Simulation summary

Calculations on pyrite-type SiAs2 (Pa-3) with r2SCAN-L yield an atomic volume of 18.8 Å^3/atom. When it is measured, the volume is 18.21 Å³/atom (diffraction).